Calculated properties

Crystal & Symmetry & System & expt. & Theory & Remark & Calculated energy gap [eV] \\
\hline
Ag2PbO2 & C2/c & +2.4% biaxial strain in the (010) plane, other dimensions held & - & DD-PBE0 & - & 2.47 \\
Mn2Co3Al & Cmmm & - & - & PBEsol & - & 0.00 \\
MoIrNiZn & I-4m2 & - & - & HSE06 & - & 0.00 \\
hexagonal La2LiCuSi2 & P-6m2, hexagonal & - & - & HSEsol+SOC & - & 0.00 \\
rhombohedral CsBrI2 & R-3m, rhombohedral & - & - & HISS & - & 2.76 \\
triclinic ZnAs & P-1, triclinic & cell parameters taken from ZnP & unstrained ZnAs (Pbca): band gap 0.9 eV (diffuse reflectance) & HSE06 & - & 0.00 \\
trigonal Rb2PdF6 & P-3m1, trigonal & cell parameters taken from K2PdF6 & - & HSE06 & - & 4.65 \\
orthorhombic MnFeCoSn & Pmmm, orthorhombic & - & - & HSE06 & doubtful: it relaxed to a cell whose proportions differ from the given one's by over 8% & 0.00 \\
Li4ZrS4 & I-42m & - & - & HSE06 & - & 3.92 \\
monoclinic CdGe2Sn3Se6 & C2/m, monoclinic & - & - & HSE06 & - & 0.00 \\
orthorhombic B3NP2 & Imm2, orthorhombic & +3.6% uniaxial deformation along [001] & - & GW (G₀W₀@HSE06) & - & 1.93 \\
Zr4CoPd & P4/mmm & - & - & HSE06 & - & 0.00 \\
orthorhombic Ba2SnGe & Amm2, orthorhombic & (001) plane strained biaxially by +2.25%, remaining dimensions unchanged & - & HSEsol & - & 0.00 \\
cubic LiTiPdAl & F-43m, cubic & - & - & SCAN & - & 0.90 \\
rhombohedral SrCO3 & R3m, rhombohedral & - & - & PBE0-1/3 & - & 7.88 \\
tetragonal NaLiCdTiO4 & I-4, tetragonal & +3% (001) biaxial strain & - & M08-SO & - & 6.85 \\
t-HfO2 & - & - & HfO2 (phase not stated): band gap 5.9 eV & HSE06 & - & 6.33 \\
hexagonal Ti2Cd & P6_3/mmc, hexagonal & - & - & HISS & - & 0.00 \\
tetragonal SrCuGe3 & I4mm, tetragonal & - & - & HISS & - & 0.00 \\
rhombohedral Hg2Cd2S3Te & R3m, rhombohedral & - & - & LDA & - & 0.00 \\
rhombohedral BeCd3S2Se2 & R3m, rhombohedral & +0.5% (10-10) biaxial strain & - & LDA & - & 0.60 \\
monoclinic K2ThCu2S4 & C2/m, monoclinic & at 4.5 gigapascals & K2ThCu2S4 (C2/m) at ambient pressure: optical gap 2.17 eV (at an unstated temperature, by optical spectroscopy) & PBEsol & - & 0.78 \\
hexagonal PCl3 & P6_3, hexagonal & at 1 gigapascals & - & HSE06+D3 & - & 5.02 \\
tetragonal Cs2TlVSe4 & I-42m, tetragonal & -2.25% uniaxial deformation along [110] & - & HSE06 & - & 2.55 \\
Mg2CuGaSe4 & I-42m & +2.4% uniaxial strain along [110] & - & HLE17 & - & 1.77 \\
orthorhombic LiTlCl2 & Cmcm, orthorhombic & +1.5% (010) biaxial strain & - & sX-LDA & - & 3.84 \\
trigonal B2NP & P3m1, trigonal & - & - & HSE06 & - & 1.08 \\
trigonal Al3AsSb2 & P-3m1, trigonal & - & - & HSE06 & - & 0.00 \\
NiSc2SiO6 & R-3 & - & - & DD-r²SCANH & - & 6.23 \\
trigonal CoNiCuAl2 & P3m1, trigonal & - & - & AM05 & - & 0.00 \\
cubic CaSiF6 & Fm-3m, cubic & - & - & HSE06 & - & 9.66 \\
TiTaNbAl & F-43m & - & - & LDA & - & 0.00 \\